[DFT (r2SCAN)] I2Te2Zr, ultrathin sheet: electron affinity = 4.3 eV
[rVV10] SSeSn2 (No. 26): density = 5.258 g/cm³, mean distance to the nearest neighbour = 2.721 Å, lattice constant a = 4.155 Å, lattice constant b = 4.526 Å, lattice constant c = 11.70 Å, mean distance from the Sn site to its 3 nearest neighbours = 2.768 Å
[DFT (PBEsol)] CNTi2 (No. 12): volume = 10 Å³ per atom
[PBE+D2] GeMgN2 (No. 166): electron effective mass = 0.39 electron masses
[DFT (PBEsol)] KLaMg2O4 (P4/mmm), -3% biaxial strain in the (001) plane: lattice constant a = 3.914 Å, lattice constant c = 7.211 Å, density = 4.367 g/cm³, mean distance to the nearest neighbour = 2.141 Å, shortest distance from Mg to its first shell of neighbours = 1.966 Å, longest distance from Mg to its first shell of neighbours = 1.966 Å
[DFT (r2SCAN)] O7ScSi2Y (No. 5), (001)-plane biaxial strain: +1.2%: electron effective mass = 1.98 electron masses
[DFT (LDA)] ClO2W (No. 123), (001)-plane biaxial strain: +0.8% (remark: doubtful: the k-mesh, or the interpolation on it, may be too coarse): lattice constant c = 4.756 Å, shortest distance from Cl to its first shell of neighbours = 2.378 Å, longest distance from Cl to its first shell of neighbours = 2.378 Å, strain normal to the (001) plane = -0.263 %
[GFN1-xTB (tight binding)] InGaAlP3 (Cm), +0.5% uniaxial strain along [010]: volume = 23 Å³ per atom
[PET-OMat-S (machine-learned potential)] B4Fe5Mn5Si2 (No. 8): volume = 10 Å³ per atom
[DFT (PBEsol)] hP12-B2W (No. 194): bulk modulus = 338 GPa; vs lab value: bulk modulus = 349 GPa (powder, ultrasonic)
[HSEsol] GeSc2SeTe3, ultrathin sheet, ε_biax = +0.5% in plane: calculated band gap = 0.3 eV
[vdW-DF] PbSnTe2 (No. 123): calculated band gap = 0.5 eV